Simulation summary

Compound, Symmetry, Case, Functional, Remark, Result, experimental value
tetragonal ordered Al₂CSe₀.₅S₀.₅, I4̄, -, BSE on r2SCAN, -, linear dichroism at the C 1s absorption edge 1.50 Mb; E_CBM − E_peak for the first C K-edge XANES peak (BSE) -2.4 eV, -
orthorhombic LiRhHfO₄, Imma, -, Boltzmann equation in r2SCAN, -, "wave-like tunneling fraction of the lattice thermal conductivity at 300 K from the Boltzmann transport equation with r2SCAN 3.30 %; lattice thermal conductivity anisotropy ratio κ_max/κ_min at 300 K (BTE, r2SCAN) 1.92; lattice thermal conductivity along the least conductive direction at 300 K (BTE, r2SCAN) 7.76 W/(m K); mean ratio of phonon line width to phonon frequency at 300 K (DFT-BTE, r2SCAN) 2.72 %; average κL (r2SCAN, 300 K) 12.37 W/(m K)", -
orthorhombic Al₅Sb₃Te₃, Pmm2, temperature: 300, Boltzmann equation in the hybrid HSE06, -, "orientationally averaged κph at T = 300 K from the BTE with HSE06 force constants 8.22 W/(m K); phonon thermal conductivity κph in the direction where it is lowest, from the Boltzmann equation with HSE06 at 300 K 4.84 W/(m K); ratio of largest to smallest principal lattice thermal conductivity at 300 K from the phonon Boltzmann equation at the HSE06 level 2.66; phonon ⟨Γ/ω⟩ at 300 K (HSE06, BTE) 0.47 %; relative weight of the Wigner coherence term in κ_lat at 300 K (BTE with the HSE06 hybrid functional) 0.65 %", -
hexagonal InGaSe₃, P6₁, -, "r2SCAN+rVV10 with independent particles and HSE06's gap, at long wavelengths", -, IPA birefringence Δn(0) in the static limit 0.055; n(0) (IPA) 2.63, -
tetragonal Ag₂CdSnTe₄(101) surface, I4̄, -, r2SCAN+rVV10, -, E_surf 0.4 J/m², -
Pr2O2Se, P-3m1, -, r²SCAN, -, ΔEf -3.3 eV atom⁻¹, -
CoV2Se4, C2/m, -, r²SCAN, the magnetic order is undecided, net spin moment 0.0 μ_B/atom, -
Mg2AuInS4, Cm, -, HSE06, -, net spin moment 0.0 μ_B/atom, -
Na2AuSn3, P63/mmc, -, r²SCAN, -, ΔEf -0.3 eV atom⁻¹, -
rhombohedral La₃AlO₆(123̄2) surface, R3̄, -, r²SCAN, perhaps lowered by a distortion, E_surf 0.8 J/m², -
Zr4GeC3, P63/mmc, -, r²SCAN, -, volume per atom 15 A^3/atom, -
monoclinic vanadium dioxide (VO₂), C2, -, r2SCAN+U, -, ΔEf -2.5 eV atom⁻¹, "V2O4 (monoclinic distorted rutile, P21/c): formation enthalpy = -341.2 kcal/mol (298.15 K)"
orthorhombic ZnZrN₂, Pna2₁, -, r²SCAN, -, net spin moment 0.0 μ_B/atom, -
monoclinic Cu₂CdSnSeS₃, Cm, -, HISS, -, "HISS-predicted energy gap 1.43 eV; calculated smallest vertical gap relative to the band gap Eg, both from HISS 0.00 eV", -
trigonal cerium(IV) molybdate (CeMo₂O₈), P3̄m1, -, HSE06, -, calculated direct band gap 3.69 eV, -
hexagonal TiCrC₂(101̄2) surface, P6₃/mmc, -, r²SCAN, -, E_surf 2.4 J/m², -
orthorhombic CuGaSeS, I2₁2₁2₁, -, r²SCAN, -, volume per atom 20 A^3/atom, -
tetragonal NiSi₃P₄, I4̄2m, -, r²SCAN, -, ΔEf -0.3 eV atom⁻¹, -
chalcopyrite In₀.₅Ga₀.₅P, -, "gap: HSE06, wavelength: 589, thickness: 500", "r2SCAN with independent particles and HSE06's gap, at 589 nm", -, sub-direct-gap refractive index n(589 nm) 3.325; double refraction at 589 nm (if that is longer than the direct-gap wavelength) 0.020, -
rhombohedral Sb₈S₃, R3̄m, -, r2SCAN+rVV10, -, spectral width of the hyperbolic region 0.00 eV; C* (CIE L*C*h) 2; CIELAB lightness 81; a* value -2; b* value -1; solar absorptance αs (flat surface) 45 %, -
A15 Mo₃Ge(111) surface, Pm3̄n, -, r²SCAN, -, E_surf 2.8 J/m², -
monoclinic La₄CoSn, C2/m, -, r²SCAN, -, crystallographic density Dx 6.76 g/cm^3; energy above the convex hull of competing phases 42 meV per atom; atomization energy per atom 4.32 eV atom⁻¹; density of states at the Fermi energy 0.71 per eV per atom, -
double perovskite Ba₂MnMoO₆, -, -, r²SCAN, -, largest atom-resolved magnetic moment 4.13 Bohr magnetons; μ_0M_s 0.00 T; E(lowest non-FM order) − E(FM) -23 meV per magnetic atom, "ordered moment = 4.04 μB (cubic rock-salt-ordered double perovskite, powder, for Mn, neutron diffraction)"
monoclinic CaLaFeSnO₆, Pc, -, r2SCAN+U, -, bulk modulus B0 171 GPa, -
orthorhombic Bi₃SbO₇, Cmcm, -, r²SCAN, -, net spin moment 0.0 μ_B/atom, -
orthorhombic Hf₃BeN(001) surface, Cmcm, -, r²SCAN, -, E_surf 2.3 J/m², -
orthorhombic ordered Mg₀.₈Zn₀.₂Se, Cmc2₁, temperature: 300, Boltzmann equation in r2SCAN+rVV10, -, "direction-averaged lattice thermal conductivity κL at 300 K from dispersion-corrected r2SCAN 11.5 W/(m K); lattice thermal conductivity along the least conductive direction at 300 K (BTE, r2SCAN) 10.04 W/(m K); lattice thermal conductivity anisotropy ratio κ_max/κ_min at 300 K (BTE, r2SCAN) 1.32; mean ratio of phonon line width to phonon frequency at 300 K (DFT-BTE, r2SCAN) 0.83 %; wave-like tunneling fraction of the lattice thermal conductivity at 300 K from the Boltzmann transport equation with r2SCAN 2.15 %", -
rhombohedral magnesium cyanamide (MgCN₂), R3̄m, -, a fit to the RPA's screening (on r2SCAN's bands), -, screening wavenumber 1.40 Å⁻¹, -
Sc3CoSi3, C2/m, -, r²SCAN, -, ΔEf -0.8 eV atom⁻¹, -
cubic Pb₂Y₂O₇, Fd3̄m, -, r²SCAN, -, ΔEf -2.3 eV atom⁻¹, -
Cd3BeSe4, P-43m, -, "a thermal average over PBEsol's bands (fitted to HSE06's, with spin-orbit coupling)", -, hole conductivity effective mass (HSE06 bands) 1.212 m_0, -
sulvanite Cu3NbTe4, P-43m, -, r²SCAN, -, optical dielectric constant calculated with r2SCAN 8.96, -